Computed values

[r2SCAN] ordered MoSi0.5Ge0.5, (100) slab, ≈10 Å thick, Mo → V substitution at the outermost Mo sites: work function = 4.2 eV
[PBEsol] CrB-type NiB, (100) surface, 7.2-Å-thick slab: work function = 5.1 eV
[PBEsol] PbSiCTe, neutral Pb vacancy in a sheet, 36-atom cell (remark: doubtful): work function = 4.0 eV
[LDA] CaF2-type CoSi2, (110) surface, 7.5-Å-thick slab: work function = 5.2 eV [lab value: CoSi2 (Fm-3m): work function 4.4 eV]
[PBE] intermetallic LiPd (space group P-6m2), (11-20) surface, 9.6-Å-thick slab: work function = 3.4 eV
[PBEsol] calcium nitride CaN2 (space group I4/mmm), (100) surface, 7.2-Å-thick slab: work function = 2.5 eV
[PBE] Cr2VTe4 (space group C2/m), (001) surface, 6.1 Å film: work function = 4.7 eV
[r2SCAN] Ru, (111) slab, ≈11 Å thick, Ru → Au substitution at the outermost Ru sites: work function = 5.2 eV
[PBEsol] NiSi2, (111) film, about 9 Å thick, with Mo for the outermost Si: work function = 4.1 eV
[vdW-DF-cx] TiAl (space group P4/nmm), (100) surface, 9.8 Å film: work function = 3.2 eV
[optB88-vdW] intermetallic TiW (space group Cmmm), (010) surface, 6.8-Å-thick slab: work function = 4.8 eV
[LDA] tantalum niobium carbide Ta2NbC3 (space group P-3m1), (10-10) surface, 10.8-Å-thick slab: work function = 4.5 eV
[PBEsol] HfZrCN (space group P3m1), (11-20) surface, 9.6-Å-thick slab: work function = 3.5 eV
[BLYP] intermetallic Li2Mg (space group Cmcm), (100) surface, 12.2-Å-thick slab: work function = 2.4 eV
[rev-vdW-DF2] MgAg2Al (space group Fm-3m), (110) surface, 4.6 Å film: work function = 4.3 eV
[PBE] hafnium molybdenum iron antimonide HfMoFe2Sb2 (space group R3m), (11-20) surface, 6.3-Å-thick slab (remark: doubtful): work function = 4.1 eV
[PBE] 3C-Ag, (111) surface, 4.8-Å-thick slab: work function = 4.4 eV [lab value: work function 4.72 eV (fcc, (111) face, photoelectric measurement)]
[PBEsol] niobium arsenide NbAs2 (space group I4/mmm), (110) surface, 7.2-Å-thick slab: work function = 4.5 eV
[PBE] BiSbSeTe2, neutral missing Sb atom (next to 6 Te) in a sheet, periodic cell with 20 atoms (remark: doubtful): work function = 4.9 eV
[PBE+SOC] rock-salt SnC, (001) surface, 4.7-Å-thick slab: work function = 4.2 eV
[PBEsol] SnBiSbTe4, neutral missing Sn atom in a sheet, periodic cell with 28 atoms (remark: doubtful): work function = 5.2 eV
[r2SCAN] intermetallic ZrLi (space group P4/nmm), (100) surface, 4.5-Å-thick slab: work function = 3.3 eV
[r2SCAN] Ti2BC, (100) slab, thickness t ≈ 9 Å (ordered-cell indices), Hf substitution at the outermost Ti sites: work function = 3.2 eV
[r2SCAN] Pt3Hg (space group Pm-3m), (111) surface, 4.6 Å film: work function = 5.2 eV
[r²SCAN+rVV10] Ni2Al5 (space group C2/m), (110) surface, 10.6 Å film: work function = 4.2 eV
[r2SCAN] ε-Cu3Sb, (100) surface, 4.3-Å-thick slab: work function = 4.3 eV
[PBE] cobalt nickel silicide CoNiSi2 (space group Pmm2), (110) surface, 6.5-Å-thick slab: work function = 4.7 eV
[PBE] vanadium niobium sulfide VNbS4 (space group Cmmm), (010) surface, 12.4-Å-thick slab: work function = 5.3 eV
[PBEsol] Zn, (10-10) slab, ≈11 Å thick, Zn → Pb substitution at the outermost Zn sites: work function = 3.7 eV
[PBEsol] TaSiAs (space group P4/nmm), (100) surface, 3.5-Å-thick slab: work function = 4.8 eV
[PBE] Ni (space group Fm-3m), (110) surface, 9.8 Å film: work function = 4.5 eV [lab value: work function 5.04 eV (fcc, single crystal, (110) face, photoemission)]
[AM05] HfTiGe2Si2 (space group F222), (110) surface, 8.7-Å-thick slab: work function = 3.7 eV